PBEsol predicts that orthorhombic ZnSiN2 (space group Pna21) (+1.6% biaxial strain in the (010) plane) has a volume of 10.5 Å³ per atom. PBEsol predicts that CsCuSe2 (space group Cmcm) has a volume of 38.1 Å³ per atom. PBEsol gives Ga5AlAs6 (space group P3m1, no. 156) (under biaxial strain of -1.2% in the (0001) plane) a volume of 22.3 Å³ per atom. PBE+D3(BJ) gives TaSnS3Se (space group P3m1, no. 156) a volume of 21.5 Å³ per atom. Experimentally, Na2SO4 (Cmcm) has a volume of 12.57 Å³/atom (diffraction). r2SCAN predicts that Na2SO4-III has a volume of 12.3 Å³ per atom. PBE predicts that PdAuCu2Sn2 (space group Cmmm, no. 65) has a volume of 17.9 Å³ per atom. MACE-MPA-0 (machine-learned potential) predicts that GaB2N2P (space group P3m1) has a volume of 9.6 Å³ per atom. PBE+D3(BJ) gives GeSiBi2Cl2 (space group Pmm2, no. 25) a volume of 30.2 Å³ per atom. PBEsol predicts that Cd4SSe2Te (space group Pmm2, no. 25) has a volume of 28.7 Å³ per atom. PBEsol predicts that MgCu4Sn (space group F-43m) (at 16 GPa) has a volume of 12.8 Å³ per atom. Measurements on unstrained Zr2CS (P63/mmc) find a volume of 15.12 Å³/atom (diffraction). PBEsol predicts that Zr2CS MAX phase (under biaxial strain of +1.2% in the (11-20) plane) has a volume of 15.3 Å³ per atom. MACE-MPA-0 (machine-learned potential) gives GeSiO4 (space group I4_1md, no. 109) ([110] axis strained uniaxially by +1%) a volume of 8.9 Å³ per atom. EAM (force field) gives Co2AgCu (space group R3m, no. 160) (under biaxial strain of +2% in the (0001) plane) a volume of 13.4 Å³ per atom. PBE+D3(BJ) gives HAsTe3 (space group R-3, no. 148) a volume of 22.7 Å³ per atom. SevenNet-l3i5 (machine-learned potential) gives InGa5As5Sb (space group P3m1, no. 156) (under biaxial strain of -2.4% in the (0001) plane) a volume of 24.9 Å³ per atom. SevenNet-0 (machine-learned potential) predicts that Nb2SiS (space group Imm2, no. 44) has a volume of 16.5 Å³ per atom.